Simulation summary

| Crystal | Symmetry | System | expt. | Functional | Result |
|---|---|---|---|---|---|
| CuPt-ordered In2PAs | R3m | - | - | HSE06 | calculated smallest direct gap 0.763 eV |
| PdLiKCl6 | P312, no. 149 | (11-20) in-plane biaxial strain of -2.4%, no out-of-plane cell relaxation | - | DD-RSH-CAM | calculated smallest direct gap 4.210 eV |
| silicon dioxide | P21/c, no. 14 | ε_biax = -0.8% in the (001) plane | unstrained SiO2 (P3121): volume = 12.56 Å³/atom (diffraction) | non-SCC DFTB (tight binding) | volume 13 Å³ per atom |
| Cs2GeF2Cl4 | I4/mmm, no. 139 | (001) in-plane biaxial strain of +3%, no out-of-plane cell relaxation | - | DD-PBE0 | calculated smallest direct gap 7.048 eV |